First-principles data

Calculations on Na2O (Fm-3m) (temperature: 300) with Boltzmann equation in PET-MAD, on a structure that the potential relaxed and DFT didn't yield an average phonon thermal conductivity at 300 K from Boltzmann transport with an ML potential of 9.58 W/mK, a κL along the highest-κL direction (BTE, MLIP, 300 K) of 9.58 W/mK, a lattice thermal conductivity along the least conductive direction at 300 K (BTE, machine-learned potential) of 9.58 W/mK, a max/min LTC anisotropy at 300 K (MLIP-BTE) of 1.00, an isotropic average of κl at 300 K in the absence of isotopic disorder (MLFF-based Boltzmann transport calculation) of 9.58 W/mK and an avg. phonon linewidth/frequency (300 K, BTE, ML potential) of 4.96 %.

Calculations on monoclinic CdP4 (P21/c, No. 14) (temperature: 300) with Boltzmann equation in PET-MAD, on a structure that the potential relaxed and DFT didn't yield an average phonon thermal conductivity at 300 K from Boltzmann transport with an ML potential of 1.22 W/mK, a κL along the highest-κL direction (BTE, MLIP, 300 K) of 1.49 W/mK, a lattice thermal conductivity along the least conductive direction at 300 K (BTE, machine-learned potential) of 0.90 W/mK, a max/min LTC anisotropy at 300 K (MLIP-BTE) of 1.65, an isotropic average of κl at 300 K in the absence of isotopic disorder (MLFF-based Boltzmann transport calculation) of 1.22 W/mK and an avg. phonon linewidth/frequency (300 K, BTE, ML potential) of 3.67 %.

Calculations on monoclinic CrCuTeO6 (P21, No. 4) (temperature: 300) with Boltzmann equation in PET-OMat, on a structure that the potential relaxed and DFT didn't (remark: without scattering by electrons or spins; metallic, and in good metals electrons carry most of the heat; the lattice part leaves out scattering by electrons, so may be too high) yield an average phonon thermal conductivity at 300 K from Boltzmann transport with an ML potential of 6.36 W/mK, a κL along the highest-κL direction (BTE, MLIP, 300 K) of 6.43 W/mK, a lattice thermal conductivity along the least conductive direction at 300 K (BTE, machine-learned potential) of 6.26 W/mK, a max/min LTC anisotropy at 300 K (MLIP-BTE) of 1.03, an isotropic average of κl at 300 K in the absence of isotopic disorder (MLFF-based Boltzmann transport calculation) of 6.43 W/mK and an a-axis lattice thermal conductivity at 300 K (BTE, machine-learned potential) of 6.26 W/mK.

With Boltzmann equation in PET-MAD, on a structure that the potential relaxed and DFT didn't, we obtain for La2ZnO4 (Pnma) (temperature: 300) an average phonon thermal conductivity at 300 K from Boltzmann transport with an ML potential of 2.99 W/mK, a κL along the highest-κL direction (BTE, MLIP, 300 K) of 4.18 W/mK, a lattice thermal conductivity along the least conductive direction at 300 K (BTE, machine-learned potential) of 1.97 W/mK, a max/min LTC anisotropy at 300 K (MLIP-BTE) of 2.12, an isotropic average of κl at 300 K in the absence of isotopic disorder (MLFF-based Boltzmann transport calculation) of 3.00 W/mK and an avg. phonon linewidth/frequency (300 K, BTE, ML potential) of 3.74 %.

With Boltzmann equation in PET-MAD, on a structure that the potential relaxed and DFT didn't, we obtain for HgCdS2 (P3m1) (temperature: 300, grain: 20) an average phonon thermal conductivity at 300 K from Boltzmann transport with an ML potential of 1.52 W/mK, a κL along the highest-κL direction (BTE, MLIP, 300 K) of 1.69 W/mK, a lattice thermal conductivity along the least conductive direction at 300 K (BTE, machine-learned potential) of 1.18 W/mK, a max/min LTC anisotropy at 300 K (MLIP-BTE) of 1.43, an isotropic average of κl at 300 K in the absence of isotopic disorder (MLFF-based Boltzmann transport calculation) of 1.54 W/mK and an avg. phonon linewidth/frequency (300 K, BTE, ML potential) of 4.90 %.

Calculations on CuInTe2 (I-42d) (temperature: 300) with Boltzmann equation in PET-MAD, on a structure that the potential relaxed and DFT didn't yield an average phonon thermal conductivity at 300 K from Boltzmann transport with an ML potential of 8.58 W/mK, a κL along the highest-κL direction (BTE, MLIP, 300 K) of 8.72 W/mK, a lattice thermal conductivity along the least conductive direction at 300 K (BTE, machine-learned potential) of 8.31 W/mK, a max/min LTC anisotropy at 300 K (MLIP-BTE) of 1.05, an isotropic average of κl at 300 K in the absence of isotopic disorder (MLFF-based Boltzmann transport calculation) of 8.70 W/mK and an avg. phonon linewidth/frequency (300 K, BTE, ML potential) of 1.36 %. When it is measured, the thermal conductivity is 4.9 W/(m K) (chalcopyrite, 300 K).

With Boltzmann equation in PET-MAD, on a structure that the potential relaxed and DFT didn't, we obtain for cubic GaAs (F-43m, No. 216) (temperature: 300, grain: 20) an average phonon thermal conductivity at 300 K from Boltzmann transport with an ML potential of 36.39 W/mK, a κL along the highest-κL direction (BTE, MLIP, 300 K) of 36.39 W/mK, a lattice thermal conductivity along the least conductive direction at 300 K (BTE, machine-learned potential) of 36.39 W/mK, a max/min LTC anisotropy at 300 K (MLIP-BTE) of 1.00, an isotropic average of κl at 300 K in the absence of isotopic disorder (MLFF-based Boltzmann transport calculation) of 37.15 W/mK and an avg. phonon linewidth/frequency (300 K, BTE, ML potential) of 0.52 %. As measured, it has a thermal conductivity of 46 W/(m K) (typical value).

Calculations on MgHgO2 (R-3m) (temperature: 300) with Boltzmann equation in PET-MAD, on a structure that the potential relaxed and DFT didn't yield an average phonon thermal conductivity at 300 K from Boltzmann transport with an ML potential of 22.48 W/mK, a κL along the highest-κL direction (BTE, MLIP, 300 K) of 29.43 W/mK, a lattice thermal conductivity along the least conductive direction at 300 K (BTE, machine-learned potential) of 19.01 W/mK, a max/min LTC anisotropy at 300 K (MLIP-BTE) of 1.55, an isotropic average of κl at 300 K in the absence of isotopic disorder (MLFF-based Boltzmann transport calculation) of 22.99 W/mK and an avg. phonon linewidth/frequency (300 K, BTE, ML potential) of 2.07 %.

Calculations on monoclinic SnCdCu2SeS3 (Cm, No. 8) (temperature: 300) with Boltzmann equation in PET-MAD, on a structure that the potential relaxed and DFT didn't yield an average phonon thermal conductivity at 300 K from Boltzmann transport with an ML potential of 4.22 W/mK, a κL along the highest-κL direction (BTE, MLIP, 300 K) of 4.67 W/mK, a lattice thermal conductivity along the least conductive direction at 300 K (BTE, machine-learned potential) of 3.99 W/mK, a max/min LTC anisotropy at 300 K (MLIP-BTE) of 1.17, an isotropic average of κl at 300 K in the absence of isotopic disorder (MLFF-based Boltzmann transport calculation) of 4.25 W/mK and an avg. phonon linewidth/frequency (300 K, BTE, ML potential) of 3.30 %.

With Boltzmann equation in PET-MAD, on a structure that the potential relaxed and DFT didn't, we obtain for rhombohedral AlIn3O6 (R-3, No. 148) (temperature: 300) an average phonon thermal conductivity at 300 K from Boltzmann transport with an ML potential of 13.04 W/mK, a κL along the highest-κL direction (BTE, MLIP, 300 K) of 14.10 W/mK, a lattice thermal conductivity along the least conductive direction at 300 K (BTE, machine-learned potential) of 10.93 W/mK, a max/min LTC anisotropy at 300 K (MLIP-BTE) of 1.29, an isotropic average of κl at 300 K in the absence of isotopic disorder (MLFF-based Boltzmann transport calculation) of 13.05 W/mK and an avg. phonon linewidth/frequency (300 K, BTE, ML potential) of 1.59 %.

With Boltzmann equation in PET-MAD, on a structure that the potential relaxed and DFT didn't, we obtain for tetragonal Bi3AlIn2 (I-4m2, No. 119) (temperature: 300) (remark: without scattering by electrons; metallic, and in good metals electrons carry most of the heat; the lattice part leaves out scattering by electrons, so may be too high) an average phonon thermal conductivity at 300 K from Boltzmann transport with an ML potential of 9.42 W/mK, a κL along the highest-κL direction (BTE, MLIP, 300 K) of 10.05 W/mK, a lattice thermal conductivity along the least conductive direction at 300 K (BTE, machine-learned potential) of 8.15 W/mK, a max/min LTC anisotropy at 300 K (MLIP-BTE) of 1.23, an isotropic average of κl at 300 K in the absence of isotopic disorder (MLFF-based Boltzmann transport calculation) of 9.42 W/mK and an a-axis lattice thermal conductivity at 300 K (BTE, machine-learned potential) of 10.05 W/mK.

Calculations on beta-MoFeO4 (C2/m, No. 12) (temperature: 300) with Boltzmann equation in PET-OMat, on a structure that the potential relaxed and DFT didn't (remark: without scattering by spins) yield an average phonon thermal conductivity at 300 K from Boltzmann transport with an ML potential of 1.59 W/mK, a κL along the highest-κL direction (BTE, MLIP, 300 K) of 1.73 W/mK, a lattice thermal conductivity along the least conductive direction at 300 K (BTE, machine-learned potential) of 1.43 W/mK, a max/min LTC anisotropy at 300 K (MLIP-BTE) of 1.21, an isotropic average of κl at 300 K in the absence of isotopic disorder (MLFF-based Boltzmann transport calculation) of 1.59 W/mK and an a-axis lattice thermal conductivity at 300 K (BTE, machine-learned potential) of 1.70 W/mK.

Calculations on ZnF2 (P42/mnm) (temperature: 300, grain: 20) with Boltzmann equation in PET-MAD, on a structure that the potential relaxed and DFT didn't yield an average phonon thermal conductivity at 300 K from Boltzmann transport with an ML potential of 7.26 W/mK, a κL along the highest-κL direction (BTE, MLIP, 300 K) of 8.71 W/mK, a lattice thermal conductivity along the least conductive direction at 300 K (BTE, machine-learned potential) of 6.54 W/mK, a max/min LTC anisotropy at 300 K (MLIP-BTE) of 1.33, an isotropic average of κl at 300 K in the absence of isotopic disorder (MLFF-based Boltzmann transport calculation) of 7.34 W/mK and an avg. phonon linewidth/frequency (300 K, BTE, ML potential) of 3.50 %.

Calculations on Cu2AlBS4 (I-4) (temperature: 300) with Boltzmann equation in PET-MAD, on a structure that the potential relaxed and DFT didn't yield an average phonon thermal conductivity at 300 K from Boltzmann transport with an ML potential of 6.06 W/mK, a κL along the highest-κL direction (BTE, MLIP, 300 K) of 6.62 W/mK, a lattice thermal conductivity along the least conductive direction at 300 K (BTE, machine-learned potential) of 5.78 W/mK, a max/min LTC anisotropy at 300 K (MLIP-BTE) of 1.15, an isotropic average of κl at 300 K in the absence of isotopic disorder (MLFF-based Boltzmann transport calculation) of 6.11 W/mK and an avg. phonon linewidth/frequency (300 K, BTE, ML potential) of 2.40 %.

Calculations on HgZnSeS (R3m) (temperature: 300) with Boltzmann equation in PET-MAD, on a structure that the potential relaxed and DFT didn't yield an average phonon thermal conductivity at 300 K from Boltzmann transport with an ML potential of 1.75 W/mK, a κL along the highest-κL direction (BTE, MLIP, 300 K) of 2.17 W/mK, a lattice thermal conductivity along the least conductive direction at 300 K (BTE, machine-learned potential) of 0.89 W/mK, a max/min LTC anisotropy at 300 K (MLIP-BTE) of 2.43, an isotropic average of κl at 300 K in the absence of isotopic disorder (MLFF-based Boltzmann transport calculation) of 1.77 W/mK and an avg. phonon linewidth/frequency (300 K, BTE, ML potential) of 5.10 %.

With Boltzmann equation in PET-MAD, on a structure that the potential relaxed and DFT didn't, we obtain for tetragonal CdAg2SiS4 (I-4, No. 82) (temperature: 300) an average phonon thermal conductivity at 300 K from Boltzmann transport with an ML potential of 0.50 W/mK, a κL along the highest-κL direction (BTE, MLIP, 300 K) of 0.52 W/mK, a lattice thermal conductivity along the least conductive direction at 300 K (BTE, machine-learned potential) of 0.46 W/mK, a max/min LTC anisotropy at 300 K (MLIP-BTE) of 1.12, an isotropic average of κl at 300 K in the absence of isotopic disorder (MLFF-based Boltzmann transport calculation) of 0.51 W/mK and an avg. phonon linewidth/frequency (300 K, BTE, ML potential) of 6.65 %.

Calculations on orthorhombic MgSiN2 (Pna21, No. 33) (temperature: 300) with Boltzmann equation in PET-MAD, on a structure that the potential relaxed and DFT didn't yield an average phonon thermal conductivity at 300 K from Boltzmann transport with an ML potential of 48.55 W/mK, a κL along the highest-κL direction (BTE, MLIP, 300 K) of 49.79 W/mK, a lattice thermal conductivity along the least conductive direction at 300 K (BTE, machine-learned potential) of 46.28 W/mK, a max/min LTC anisotropy at 300 K (MLIP-BTE) of 1.08, an isotropic average of κl at 300 K in the absence of isotopic disorder (MLFF-based Boltzmann transport calculation) of 50.60 W/mK and an avg. phonon linewidth/frequency (300 K, BTE, ML potential) of 0.50 %.

With Boltzmann equation in PET-MAD, on a structure that the potential relaxed and DFT didn't, we obtain for GaAlAs2 (P-4m2) (temperature: 300) an average phonon thermal conductivity at 300 K from Boltzmann transport with an ML potential of 39.93 W/mK, a κL along the highest-κL direction (BTE, MLIP, 300 K) of 41.53 W/mK, a lattice thermal conductivity along the least conductive direction at 300 K (BTE, machine-learned potential) of 36.74 W/mK, a max/min LTC anisotropy at 300 K (MLIP-BTE) of 1.13, an isotropic average of κl at 300 K in the absence of isotopic disorder (MLFF-based Boltzmann transport calculation) of 40.64 W/mK and an avg. phonon linewidth/frequency (300 K, BTE, ML potential) of 0.40 %. Measurements on Al0.5Ga0.5As (alloy, F-43m) find a thermal conductivity of 11 W/(m K) (alloy).

With Boltzmann equation in PET-MAD, on a structure that the potential relaxed and DFT didn't, we obtain for cubic Ga5La3O12 (Ia-3d, No. 230) (temperature: 300) an average phonon thermal conductivity at 300 K from Boltzmann transport with an ML potential of 6.83 W/mK, a κL along the highest-κL direction (BTE, MLIP, 300 K) of 6.83 W/mK, a lattice thermal conductivity along the least conductive direction at 300 K (BTE, machine-learned potential) of 6.83 W/mK, a max/min LTC anisotropy at 300 K (MLIP-BTE) of 1.00, an isotropic average of κl at 300 K in the absence of isotopic disorder (MLFF-based Boltzmann transport calculation) of 6.84 W/mK and an avg. phonon linewidth/frequency (300 K, BTE, ML potential) of 1.93 %.

With Boltzmann equation in PET-MAD, on a structure that the potential relaxed and DFT didn't, we obtain for tetragonal In2CuPSe2 (I-4m2, No. 119) (temperature: 300) an average phonon thermal conductivity at 300 K from Boltzmann transport with an ML potential of 9.44 W/mK, a κL along the highest-κL direction (BTE, MLIP, 300 K) of 10.20 W/mK, a lattice thermal conductivity along the least conductive direction at 300 K (BTE, machine-learned potential) of 7.93 W/mK, a max/min LTC anisotropy at 300 K (MLIP-BTE) of 1.29, an isotropic average of κl at 300 K in the absence of isotopic disorder (MLFF-based Boltzmann transport calculation) of 9.50 W/mK and an avg. phonon linewidth/frequency (300 K, BTE, ML potential) of 2.79 %.

With Boltzmann equation in PET-MAD, on a structure that the potential relaxed and DFT didn't, we obtain for In5P3S3 (Cm) (temperature: 300) an average phonon thermal conductivity at 300 K from Boltzmann transport with an ML potential of 9.59 W/mK, a κL along the highest-κL direction (BTE, MLIP, 300 K) of 10.93 W/mK, a lattice thermal conductivity along the least conductive direction at 300 K (BTE, machine-learned potential) of 8.43 W/mK, a max/min LTC anisotropy at 300 K (MLIP-BTE) of 1.30, an isotropic average of κl at 300 K in the absence of isotopic disorder (MLFF-based Boltzmann transport calculation) of 9.61 W/mK and an avg. phonon linewidth/frequency (300 K, BTE, ML potential) of 1.05 %.

Calculations on orthorhombic Al2MgGeN4 (Pmn21, No. 31) (temperature: 300) with Boltzmann equation in PET-MAD, on a structure that the potential relaxed and DFT didn't yield an average phonon thermal conductivity at 300 K from Boltzmann transport with an ML potential of 83.09 W/mK, a κL along the highest-κL direction (BTE, MLIP, 300 K) of 84.76 W/mK, a lattice thermal conductivity along the least conductive direction at 300 K (BTE, machine-learned potential) of 80.97 W/mK, a max/min LTC anisotropy at 300 K (MLIP-BTE) of 1.05, an isotropic average of κl at 300 K in the absence of isotopic disorder (MLFF-based Boltzmann transport calculation) of 90.68 W/mK and an avg. phonon linewidth/frequency (300 K, BTE, ML potential) of 0.32 %.

Calculations on tetragonal In2GeTe (I-42d, No. 122) (temperature: 300) with Boltzmann equation in PET-MAD, on a structure that the potential relaxed and DFT didn't yield an average phonon thermal conductivity at 300 K from Boltzmann transport with an ML potential of 4.76 W/mK, a κL along the highest-κL direction (BTE, MLIP, 300 K) of 4.93 W/mK, a lattice thermal conductivity along the least conductive direction at 300 K (BTE, machine-learned potential) of 4.42 W/mK, a max/min LTC anisotropy at 300 K (MLIP-BTE) of 1.12, an isotropic average of κl at 300 K in the absence of isotopic disorder (MLFF-based Boltzmann transport calculation) of 4.81 W/mK and an avg. phonon linewidth/frequency (300 K, BTE, ML potential) of 1.10 %.

Calculations on orthorhombic MgGeN2 (temperature: 300) with Boltzmann equation in PET-MAD, on a structure that the potential relaxed and DFT didn't yield an average phonon thermal conductivity at 300 K from Boltzmann transport with an ML potential of 63.56 W/mK, a κL along the highest-κL direction (BTE, MLIP, 300 K) of 68.21 W/mK, a lattice thermal conductivity along the least conductive direction at 300 K (BTE, machine-learned potential) of 60.42 W/mK, a max/min LTC anisotropy at 300 K (MLIP-BTE) of 1.13, an isotropic average of κl at 300 K in the absence of isotopic disorder (MLFF-based Boltzmann transport calculation) of 69.93 W/mK and an avg. phonon linewidth/frequency (300 K, BTE, ML potential) of 0.41 %.

With Boltzmann equation in PET-MAD, on a structure that the potential relaxed and DFT didn't, we obtain for Ca2Ti3O8 (C2/m) (temperature: 300, grain: 20) an average phonon thermal conductivity at 300 K from Boltzmann transport with an ML potential of 3.42 W/mK, a κL along the highest-κL direction (BTE, MLIP, 300 K) of 3.88 W/mK, a lattice thermal conductivity along the least conductive direction at 300 K (BTE, machine-learned potential) of 2.75 W/mK, a max/min LTC anisotropy at 300 K (MLIP-BTE) of 1.41, an isotropic average of κl at 300 K in the absence of isotopic disorder (MLFF-based Boltzmann transport calculation) of 3.43 W/mK and an avg. phonon linewidth/frequency (300 K, BTE, ML potential) of 6.17 %.

Calculations on triclinic Ga4Ni3P6O24 (P-1, No. 2) (temperature: 300, grain: 20) with Boltzmann equation in PET-OMat, on a structure that the potential relaxed and DFT didn't yield an average phonon thermal conductivity at 300 K from Boltzmann transport with an ML potential of 2.04 W/mK, a κL along the highest-κL direction (BTE, MLIP, 300 K) of 2.60 W/mK, a lattice thermal conductivity along the least conductive direction at 300 K (BTE, machine-learned potential) of 1.48 W/mK, a max/min LTC anisotropy at 300 K (MLIP-BTE) of 1.76, an isotropic average of κl at 300 K in the absence of isotopic disorder (MLFF-based Boltzmann transport calculation) of 2.04 W/mK and an avg. phonon linewidth/frequency (300 K, BTE, ML potential) of 2.59 %.

With Boltzmann equation in PET-MAD, on a structure that the potential relaxed and DFT didn't, we obtain for monoclinic In2SrO4 (P21/c, No. 14) (temperature: 300) an average phonon thermal conductivity at 300 K from Boltzmann transport with an ML potential of 1.44 W/mK, a κL along the highest-κL direction (BTE, MLIP, 300 K) of 1.57 W/mK, a lattice thermal conductivity along the least conductive direction at 300 K (BTE, machine-learned potential) of 1.31 W/mK, a max/min LTC anisotropy at 300 K (MLIP-BTE) of 1.20, an isotropic average of κl at 300 K in the absence of isotopic disorder (MLFF-based Boltzmann transport calculation) of 1.44 W/mK and an avg. phonon linewidth/frequency (300 K, BTE, ML potential) of 3.51 %.

With Boltzmann equation in PET-MAD, on a structure that the potential relaxed and DFT didn't, we obtain for YVO4 (I41/amd) (temperature: 300, grain: 20) an average phonon thermal conductivity at 300 K from Boltzmann transport with an ML potential of 9.04 W/mK, a κL along the highest-κL direction (BTE, MLIP, 300 K) of 12.71 W/mK, a lattice thermal conductivity along the least conductive direction at 300 K (BTE, machine-learned potential) of 7.21 W/mK, a max/min LTC anisotropy at 300 K (MLIP-BTE) of 1.76, an isotropic average of κl at 300 K in the absence of isotopic disorder (MLFF-based Boltzmann transport calculation) of 9.06 W/mK and an avg. phonon linewidth/frequency (300 K, BTE, ML potential) of 1.85 %. Experimentally, YVO4 (I41/amd) has a thermal conductivity of 9.5 W/(m K) (single crystal, along c, undoped, approximate literature average).

With Boltzmann equation in PET-MAD, on a structure that the potential relaxed and DFT didn't, we obtain for orthorhombic BeSiN2 (Pna21) (temperature: 300) an average phonon thermal conductivity at 300 K from Boltzmann transport with an ML potential of 126.50 W/mK, a κL along the highest-κL direction (BTE, MLIP, 300 K) of 127.79 W/mK, a lattice thermal conductivity along the least conductive direction at 300 K (BTE, machine-learned potential) of 124.66 W/mK, a max/min LTC anisotropy at 300 K (MLIP-BTE) of 1.03, an isotropic average of κl at 300 K in the absence of isotopic disorder (MLFF-based Boltzmann transport calculation) of 130.27 W/mK and an avg. phonon linewidth/frequency (300 K, BTE, ML potential) of 0.19 %.

With Boltzmann equation in PET-MAD, on a structure that the potential relaxed and DFT didn't, we obtain for rhombohedral SnZnF6 (R-3, No. 148) (temperature: 300) an average phonon thermal conductivity at 300 K from Boltzmann transport with an ML potential of 4.87 W/mK, a κL along the highest-κL direction (BTE, MLIP, 300 K) of 6.00 W/mK, a lattice thermal conductivity along the least conductive direction at 300 K (BTE, machine-learned potential) of 4.31 W/mK, a max/min LTC anisotropy at 300 K (MLIP-BTE) of 1.39, an isotropic average of κl at 300 K in the absence of isotopic disorder (MLFF-based Boltzmann transport calculation) of 4.90 W/mK and an avg. phonon linewidth/frequency (300 K, BTE, ML potential) of 3.41 %.

With Boltzmann equation in PET-MAD, on a structure that the potential relaxed and DFT didn't, we obtain for rhombohedral perovskite AlLaO3 (temperature: 300) an average phonon thermal conductivity at 300 K from Boltzmann transport with an ML potential of 12.14 W/mK, a κL along the highest-κL direction (BTE, MLIP, 300 K) of 13.12 W/mK, a lattice thermal conductivity along the least conductive direction at 300 K (BTE, machine-learned potential) of 11.65 W/mK, a max/min LTC anisotropy at 300 K (MLIP-BTE) of 1.13, an isotropic average of κl at 300 K in the absence of isotopic disorder (MLFF-based Boltzmann transport calculation) of 12.15 W/mK and an avg. phonon linewidth/frequency (300 K, BTE, ML potential) of 2.06 %. Measurements on AlLaO3 (R-3c) find a thermal conductivity of 11.5 W/(m K) (295 K, dc heated bar).

With Boltzmann equation in PET-MAD, on a structure that the potential relaxed and DFT didn't, we obtain for tetragonal Ca4Sb2Te (I-42d, No. 122) (temperature: 300) an average phonon thermal conductivity at 300 K from Boltzmann transport with an ML potential of 1.63 W/mK, a κL along the highest-κL direction (BTE, MLIP, 300 K) of 1.78 W/mK, a lattice thermal conductivity along the least conductive direction at 300 K (BTE, machine-learned potential) of 1.56 W/mK, a max/min LTC anisotropy at 300 K (MLIP-BTE) of 1.14, an isotropic average of κl at 300 K in the absence of isotopic disorder (MLFF-based Boltzmann transport calculation) of 1.64 W/mK and an avg. phonon linewidth/frequency (300 K, BTE, ML potential) of 2.14 %.